Simulation summary

[PBEsol] InAlSe2 (space group R3m), neutral O interstitial, 28-atom cell: largest shift of a host atom = 2.136 Å
[r2SCAN+SOC] CaCuPtGe2 (space group I-4m2), (100) surface, 8.4 Å film: work function = 4.02 eV
[PBEsol] Sn2Ni5Pt (space group I4/mmm, No. 139), Pb_Sn center, 1 out of 8: substitution energy = 1.37 eV
[r2SCAN] InRu3Sc2 (space group Cmmm, No. 65), (100) slab, d_slab = 8.8 Å: density of states within about 0.2 eV of the Fermi level = 0.979 states/eV per atom
[MACE-MPA-0 (machine-learned potential)] In6Ag3Ni (space group P3m1, No. 156), neutral V_In center (next to 2 Ag, 6 In and 3 Ni), 30-site supercell, all Δμ = 0 relative to the elemental phases: defect formation energy = 0.19 eV
[HSE06] SrSbS2I (space group P2_1/m, No. 11), (110) slab, d_slab = 4.2 Å: surface energy = 0.12 J/m2
[r2SCAN] SnCuY3SeS6 (space group P6_3, No. 173), far configuration: interaction energy of the pair (negative for attraction) = -0.048 eV
[r2SCAN-L] HfTaN (space group P4/nmm), Bi substituting for Ta, 1 in 8 (remark: doubtful: it includes the strain energy of another functional's geometry): substitution energy = 3.18 eV
[BEEF-vdW] Ni2PtFe (space group I4/mmm, No. 139), (100) slab, d_slab = 7.3 Å: net moment = 1.19 μB/atom
[MACE-MPA-0 (machine-learned potential)] Ni2Fe (space group I4_1/amd, No. 141): energy of formation = -0.07 eV/atom
[PBEsol] Pd2P (space group Fm-3m, No. 225), (110) slab, d_slab = 10.0 Å: work function = 4.78 eV
[r2SCAN+SOC] Mg2Pd3Cu3 (space group Pmmm), Zn substituting for Cu (next to 4 Cu, 4 Mg and 4 Pd), 1 in 12 (remark: doubtful: it includes the strain energy of another functional's geometry): substitution energy = -0.33 eV
[PBEsol] Zr5VRu4 (space group P4/mmm), (110) surface, 9.1 Å film (remark: doubtful): mean distance to the nearest neighbour = 2.694 Å, distance between the film's outermost nuclei = 6.972 Å, shortest distance between two atoms = 2.626 Å
[PBEsol] copper silver sulfide (space group Cmcm, No. 63): lattice constant a = 3.895 Å, lattice constant b = 6.723 Å, lattice constant c = 8.077 Å; vs experiment: a = 4.06, b = 6.66, c = 7.99 Å (diffraction, on the paper's own axes)
[r2SCAN] HfCu2SSe2 (space group C2/m, No. 12), (001) slab, d_slab = 6.6 Å: surface energy = 0.40 J/m2
[SCAN] rock-salt MgSe (space group Fm-3m), Mn substituting for Mg, 1 in 27: computed widest gap near the Fermi level = 2.054 eV, computed gap between filled and empty levels = 2.054 eV; vs experiment: undoped MgSe (zinc blende, F-43m): band gap = 4.05 eV (300 K)
[PBEsol] LaIrPtGa2 (space group Cmme), Zn substituting for Ga (5-fold site), 1 in 12: lattice constant a = 6.097 Å, lattice constant b = 6.116 Å, lattice constant c = 10.08 Å, mean distance from the doped site to its 5 nearest neighbours = 2.512 Å, change in volume per atom = 0.040 %
[PBEsol] BiPr2O2 (space group I4/mmm, No. 139), (101) slab, d_slab = 11.3 Å: mean distance to the nearest neighbour = 2.449 Å, distance between the film's outermost nuclei = 9.919 Å, shortest distance between two atoms = 2.180 Å
[r2SCAN+rVV10] Ti2Pt (space group I4/mmm), neutral O interstitial, 27-atom cell, from the pure elements: defect formation energy = -4.44 eV
[r2SCAN] Y5Ge3 (space group P63/mcm), Al substituting for Ge, 1 in 12: density of states within about 0.4 eV of the Fermi level = 0.537 states/eV per atom
[r2SCAN+rVV10] Al3GaIn2As6 (space group P3m1, No. 156), Ge_In center (site 2 of 2), 1 out of 8 (remark: doubtful: it includes the strain energy of another functional's geometry): substitution energy = 1.32 eV
[rVV10] germanous oxide (space group Pmn2_1, No. 31), atomically thin sheet, 2-layer stack: ionization energy = 5.31 eV
[LDA (VWN)] Ag3Cu4 (space group R-3m): computed band gap = 0.00 eV
[HSE06] divanadium pentoxide (space group P-1, No. 2), Re_V center (5-fold site), 1 out of 8 (remark: doubtful): computed widest gap near the Fermi level = 1.145 eV; vs experiment: undoped V2O5 (Pmmn): band gap = 2.1 eV
[BEEF-vdW] ZnPdYGe2 (space group I-4m2, No. 119), Cu_Pd center, 1 out of 5: density of states within about 0.4 eV of the Fermi level = 0.236 states/eV per atom
[r2SCAN] Pd4NiIn5 (space group P4/mmm), (101) surface, 12.6 Å film: density of states within about 0.2 eV of the Fermi level = 0.392 states/eV per atom
[PBEsol+D3(BJ)] cesium strontium bromide (space group R3c, No. 161), (11-20) slab, d_slab = 12.5 Å: electron affinity = 2.01 eV
[LDA] D024 TiPt3 (space group P63/mmc), (0001) surface, 15.7 Å film (remark: doubtful: it includes the strain energy of another functional's geometry): surface energy = 2.28 J/m2
[GFN1-xTB (tight binding)] Si8CGe7 (space group Pmm2), Bi substituting for Si (site 4 of 6), 1 in 16: computed gap between filled and empty levels = 0.000 eV
[SCAN] AgBr3 (space group R-3m, No. 166): computed smallest direct gap = 0.472 eV
[r2SCAN] CoPt2Ni3 (space group P3m1), (11-20) surface, 6.6 Å film: net moment = 0.92 μB/atom
[r2SCAN+rVV10] CuZnGaSe3 (space group Cm), (010) surface, 4.0 Å film: electron affinity = 3.44 eV